{"compound": "Ba2ZnTeO6", "space_group": "Fm-3m, cubic", "method": "r2SCAN meta-GGA", "theoretical density [g/cm^3]": 6.92, "energy relative to competing phases [meV atom⁻¹]": -42, "cohesive energy per atom [eV per atom]": 4.69}
{"compound": "mullite-type Bi2Fe4O9", "experiment": "density = 6530 kg/m³", "method": "r2SCAN+U", "theoretical density [g/cm^3]": 6.35, "energy relative to competing phases [meV atom⁻¹]": 0}
{"compound": "Sr2Fe2Si2C", "space_group": "C2/m, monoclinic", "method": "r2SCAN meta-GGA", "bulk modulus B0 [GPa]": 53}
{"compound": "CdO", "space_group": "Fm-3m", "experiment": "volume = 12.95 Å³/atom (diffraction)", "method": "r2SCAN meta-GGA", "volume per atom [A^3/atom]": 13}
{"compound": "Zn3CrN4", "space_group": "Pmn21, orthorhombic", "system": "(010) face, NM calculation", "method": "r2SCAN meta-GGA", "valence band maximum below the vacuum level [eV]": 5.2}
{"compound": "Rb2B2Se7", "space_group": "C2/c, monoclinic", "experiment": "volume = 27.76 Å³/atom (diffraction)", "method": "r2SCAN meta-GGA", "volume per atom [A^3/atom]": 29}
{"compound": "TaVO4", "space_group": "I41md, tetragonal", "method": "r2SCAN meta-GGA", "formation energy from the elements [eV per atom]": -2.9}
{"compound": "AgGa2AsSe2", "space_group": "I-4m2", "method": "r2SCAN+rVV10", "volume per atom [A^3/atom]": 24}
{"compound": "perovskite CaMoO3", "method": "r2SCAN+U+rVV10", "magnetization M [μB per atom]": 0.0}
{"compound": "Ta3Si2", "space_group": "P4/mbm, tetragonal", "method": "r2SCAN meta-GGA", "formation energy from the elements [eV per atom]": -0.6}
{"compound": "FePt5", "space_group": "Cmmm, orthorhombic", "system": "(111) face", "method": "r2SCAN+rVV10", "γ_surf [J m-2]": 2.5}
{"compound": "Hf2GaN", "space_group": "P63/mmc, hexagonal", "method": "r2SCAN meta-GGA", "theoretical density [g/cm^3]": 11.90, "energy relative to competing phases [meV atom⁻¹]": 46, "cohesive energy per atom [eV per atom]": 6.30, "density of states at the Fermi level [per eV per atom]": 0.29}
{"compound": "TmMn6InSn5", "space_group": "P-6m2, hexagonal", "system": "(10-13) face", "method": "r2SCAN meta-GGA", "γ_surf [J m-2]": 1.1}
{"compound": "Ba4P2O", "space_group": "I4/mmm, tetragonal", "method": "r2SCAN+rVV10", "formation energy from the elements [eV per atom]": -1.7}
{"compound": "brownmillerite Ba2In2O5", "method": "the RPA on formation and cohesion (on r2SCAN's orbitals)", "remark": "from fcc In", "ACFDT-RPA formation energy [eV per atom]": -2.35}
{"compound": "Sr2FeH6", "space_group": "Fm-3m, cubic", "method": "r2SCANh", "calculated band gap Eg [eV]": 3.1}
{"compound": "Zr3TaSi2", "space_group": "Fmm2, orthorhombic", "system": "(111) face", "method": "r2SCAN meta-GGA", "γ_surf [J m-2]": 2.2}
{"compound": "Co2Sn3S3", "space_group": "R-3, rhombohedral", "method": "r2SCAN meta-GGA", "volume per atom [A^3/atom]": 19}
{"compound": "GdNi2B2", "space_group": "C2/c, monoclinic", "system": "(31-1) face", "method": "r2SCAN meta-GGA", "γ_surf [J m-2]": 1.9}
{"compound": "LiCa2", "space_group": "P4/nmm, tetragonal", "method": "r2SCAN meta-GGA", "volume per atom [A^3/atom]": 36}
{"compound": "SrNi2As4", "space_group": "Fddd, orthorhombic", "method": "r2SCAN meta-GGA", "volume per atom [A^3/atom]": 20}
{"compound": "Ag2ZnSiTe4", "space_group": "I-4, tetragonal", "method": "HSE06+D3", "volume per atom [A^3/atom]": 28}
{"compound": "Y6Ga2N", "space_group": "Fm-3m", "method": "DFT (PBEsol)", "rigidity modulus [GPa]": 45.5, "modulus of elasticity in tension [GPa]": 112}
{"compound": "K2HgGeTe4", "space_group": "I-42m", "method": "r2SCAN+rVV10", "theoretical density [g/cm^3]": 5.47, "energy relative to competing phases [meV atom⁻¹]": -25, "cohesive energy per atom [eV per atom]": 2.72}
{"compound": "YFe2Al", "space_group": "P63/mmc, hexagonal", "method": "r2SCAN meta-GGA", "magnetization M [μB per atom]": 0.0}
{"compound": "Mn5Al", "space_group": "Cmmm", "method": "r2SCAN+DMFT at 600 K with a fixed double counting", "magnetic-ion character at the poorer band edge in DMFT, set to 0 if gapless or if a wide band determines the gap [%]": 0.00}
{"compound": "CaPtSi", "space_group": "Pnma, orthorhombic", "method": "r2SCAN meta-GGA", "bulk modulus B0 [GPa]": 110}
{"compound": "SrMn2F6", "space_group": "Pbcn, orthorhombic", "method": "r2SCAN+U", "remark": "not an altermagnet, but too close in energy to one to be ranked", "spin polarisation of the current along its most favourable direction [%]": 0.00, "maximum altermagnetic spin splitting [eV]": 0.00, "average altermagnetic spin splitting [eV]": 0.000}
{"compound": "Zn2GeSiP4", "space_group": "I-4, tetragonal", "method": "r2SCAN meta-GGA", "volume per atom [A^3/atom]": 19}
{"compound": "Li5GaF8", "space_group": "Cmmm, orthorhombic", "method": "r2SCAN meta-GGA", "rigidity modulus [GPa]": 27, "modulus of elasticity in tension [GPa]": 68}
{"compound": "cotunnite-type CaH2", "space_group": "Pnma", "method": "HSE06 hybrid DFT", "calculated band gap Eg [eV]": 4.1}
{"compound": "CaRu2As2", "space_group": "I4/mmm", "method": "r2SCAN+rVV10", "magnetization M [μB per atom]": 0.0}